At the HSEsol level, HfTiBr5Cl3 in P1 (+3% biaxial strain in the (001) plane) shows a calculated minimum vertical band gap of 2.835 eV. At the DFT-r2SCAN level, ScGaO₃ in #8 (on the lattice of InGaO3) (remark: without LO-TO splitting) shows a highest phonon wavenumber at q = 0 (without LO–TO splitting) of 723 cm-1. According to MACE-MPA-0 (machine-learned potential), BAl₃N₄ in #215 has a formation energy from the elements of -1.18 eV atom⁻¹. According to DFT-PBEsol, Zn₂InAl₃O₈ in #8 has a ⟨dNN⟩ (Zn site, 4-fold coordination) of 1.961 Å. According to DFT-PBEsol, alpha-quartz-type FePO₄ in #152 (remark: not the ground state) has a highest spin magnetic moment among all atomic sites of 3.960 μB. In experiments on FePO4 (Pnma), the ordered moment is 4.15 μB (for Fe, at 2 K, by neutron diffraction, on a powder). At the SevenNet-l3i5 (machine-learned potential) level, SrFeCO2 in P4/mmm (+1.2% biaxial strain in the (100) plane) shows an energy relative to the unstrained structure of 2.419 meV per atom and a mean in-plane stress σ∥ (positive = tensile) of 2.743 GPa. At the SevenNet-l3i5 (machine-learned potential) level, NaAgO₄ in #10 shows a frequency of the lowest Γ-point optical mode (negative values denote imaginary frequencies) of 84.25 cm-1. At the rev-vdW-DF2 level, WMo₃Se₄Te₄ in #187 (-1% biaxial strain in the (0001) plane) (remark: doubtful: the gap is so narrow that the bands may be crossed or inverted) shows a calculated minimum vertical band gap of 0.058 eV. At the DFT-PBEsol level, PbCdS₂ in #123 (on the lattice of PbCdSe2) shows a ⟨dNN⟩ of 2.932 Å and a ⟨dNN⟩ (S site, 6-fold coordination) of 2.939 Å. At the AM05 level, w-AlN (-0.75% biaxial strain in the (0001) plane) shows a calculated band-gap energy of 4.19 eV. As measured, unstrained AlN (wurtzite, P63mc) has a band gap of 6.28 eV (300 K). According to SevenNet-l3i5 (machine-learned potential), Sr₂MnVO₆ in #123 has a V/N of 12.0 A^3/atom. According to SevenNet-0+D3(BJ) (machine-learned potential), MgPbO2 in P4mm has an arithmetic mean of the Voigt and Reuss shear moduli of 17.20 GPa, a VRH Young's modulus of 44.08 GPa, a C11 of 104.2 GPa, a C12 of 66.24 GPa, a C13 of 12.86 GPa and a C33 of 22.23 GPa. At the PET-OMat-S (machine-learned potential) level, WO3 in Pm-3m shows an arithmetic mean of the Voigt and Reuss shear moduli of 125.2 GPa, a VRH Young's modulus of 315.7 GPa, an energy relative to the P6/mmm phase of -2.96 meV per atom, an isotropic Poisson ratio (VRH) of 0.261, a longitudinal sound velocity vl (polycrystalline) of 7.591 km/s and a speed of sound (shear waves, polycrystal) of 4.321 km/s. According to DFT-PBEsol, LaLuO₃ in #164 has a static εr of 27.2. When LaLuO3 (perovskite, Pnma) is measured, the static permittivity is 22 (single crystal). According to MACE-MPA-0 (machine-learned potential), PtPdNi₂Ge₄ in #6 has a bulk elastic modulus of 124 GPa. According to PET-MAD-S 1.6 (machine-learned potential), RbC₈ in #191 (+2% biaxial strain in the (0001) plane, other dimensions held) has an energy relative to the unstrained structure of 17.31 meV per atom and a mean in-plane stress σ∥ (positive = tensile) of 10.00 GPa. According to HSE06+D3(BJ), a 2D form of Al₂NCl (+1.5% biaxial strain in its plane) has a calculated band-gap energy of 3.46 eV. At the rSCAN level, NbMoCSi in #156 (P3m1 order with 57% unlike pairs) shows an electronic DOS in a window of about ±0.4 eV centered on the Fermi energy of 0.552 states/eV per atom. At the DFT-PBE level, PtAgCu2 in P2 (on the lattice of NiAgCu2) shows an electronic DOS in a window of about ±0.2 eV centered on the Fermi energy of 0.346 states/eV per atom. At the Stillinger-Weber (force field) level, Zn₅S₄Te in #160 shows a frequency of the lowest Γ-point optical mode (negative values denote imaginary frequencies) of 45.47 cm-1. According to DFT-HSE06, a 2D form of AuCl (+1% biaxial strain in its plane) has an E_vac − E_CBM of 3.06 eV. According to DFT-PBEsol, Ag3Cu3In2 in Pm has a formation energy from the elements of 0.04 eV atom⁻¹. At the MACE-MPA-0 (machine-learned potential) level, cubic perovskite PbGeO₃ shows a bulk elastic modulus of 172 GPa. Experiment gives PbGeO3 (Pm-3m) a bulk modulus of 196 GPa (powder, Birch-Murnaghan fit to diamond-anvil-cell P-V data). According to PET-MAD-S 1.6 (machine-learned potential), LuScTa₂O₈ in #8 (-1% uniaxial strain along [100]) has an energy relative to the unstrained structure of 0.852 meV per atom and a uniaxial stress (tension positive) of -1.923 GPa.